DFT results

Compound & Symmetry & Case & Functional & Remark & Mean atomic volume [Å³/atom] & measured \\
\hline
Au3Cu & P63/mmc & - & DFT-PBEsol & - & 15.7 & Au3Cu (Pm-3m): volume = 15.76 Å³/atom (diffraction) \\
triclinic Co2Ta & P-1 & - & DFT-PBEsol & - & 12.4 & Co2Ta (Fd-3m): volume = 12.59 Å³/atom (diffraction) \\
orthorhombic HfScZr2 & Cmmm & - & optB86b-vdW & - & 22.4 & - \\
orthorhombic AuGeLaZn2 & Fmm2 & - & GAM & - & 21.5 & - \\
rhombohedral Ba2BiO6Os & R-3 & at 6 GPa & DFT-HSE06 & not the ground state & 14.7 & - \\
chalcopyrite lithium gallium diselenide & - & - & r²SCAN+D3(BJ)-ATM & - & 22.9 & LiGaSe2 (Pna21): volume = 22.98 Å³/atom (diffraction) \\
hexagonal Li3Ru & P6_3/mmc & - & DFT (LDA) & doubtful & 12.7 & - \\
tetragonal BaLi2Se2 & I4/mmm & - & DFT-HSE06 & - & 22.9 & - \\
Cu2ZnGeTe4 & I-42m & -3% uniaxial strain along [110] & HISS & - & 26.7 & - \\
orthorhombic Al2GaN4Sc & Cmmm & +2.4% uniaxial strain along [100] & TM & - & 9.6 & - \\
tetragonal Mg2N2Zn & I4/mmm & - & PET-OMat-S (machine-learned potential) & - & 12.2 & - \\
rhombohedral Mg2Pb2S5Sn & R3m & at 3 GPa & r²SCAN+SOC & - & 21.6 & - \\
rock-salt indium monoarsenide & Fm-3m & - & DFT (LDA) & - & 22.0 & InAs (F-43m): volume = 27.79 Å³/atom (diffraction) \\
hexagonal lanthanum indium oxide & P6_3/mmc & -1% uniaxial strain along [11-20] & MACE-MPA-0+D3(BJ) (machine-learned potential) & - & 15.8 & unstrained LaInO3 (Pnma): volume = 13.97 Å³/atom (295 K, diffraction) \\
tetragonal Br2F2RbSc & P4/mmm & - & DFT-r2SCAN & - & 25.3 & - \\
orthorhombic Pd2Pt & Cmcm & - & EAM (force field) & - & 14.7 & - \\
hexagonal CuInY & P6_3/mmc & - & vdW-DF-C09 & - & 20.7 & - \\
ilmenite-type calcium metastannate & - & - & r²SCAN+D3(BJ) & - & 13.2 & volume = 13.29 Å³/atom (diffraction) \\
hexagonal AgAl2Cu & P6_3mc & - & DFT-r2SCAN & - & 15.3 & - \\
alpha-plumbic oxide & Pbcn & - & PET-MAD-S 1.6 (machine-learned potential) & - & 13.8 & volume = 13.49 Å³/atom (diffraction) \\
tetragonal AlBaCu2S4 & I-42m & - & DFT-r2SCAN & - & 21.0 & - \\
hexagonal nickel cyanamide & P-6m2 & at 4 GPa & PET-OMat-S (machine-learned potential) & - & 9.6 & NiCN2 (P63/mmc) at ambient pressure: volume = 9.98 Å³/atom (293 K, diffraction) \\
cubic AgAsCa2 & Fm-3m & - & PET-MAD-S 1.6 (machine-learned potential) & - & 24.1 & - \\
CoPt2NiSi2 & R3m & +1.5% biaxial strain in the (0001) plane & DFT-PBEsol & - & 13.5 & - \\
trigonal AgScTe2 & P-3m1 & - & PET-OMat-S (machine-learned potential) & - & 26.6 & - \\
monoclinic CuO2Y & C2/m & - & DFT-r2SCAN & - & 15.3 & - \\
V2Al & Cmcm & +3% biaxial strain in the (010) plane & DFT-HSE06 & - & 14.0 & - \\
cubic CuHfRhSn & F-43m & - & r²SCAN-L & - & 16.7 & - \\
cubic FMg6NPbSn & F-43m & - & DFT-PBEsol & - & 17.6 & - \\
tetragonal LaNb2Ru3 & P4/mmm & +1.6% biaxial strain in the (100) plane & SevenNet-0 (machine-learned potential) & - & 18.2 & - \\
rhombohedral BaCuIr2 & R3m & - & DFT-HSE06 & - & 22.5 & - \\
orthorhombic CaSe4TeZn4 & Imm2 & - & DFT-PBEsol & - & 25.5 & - \\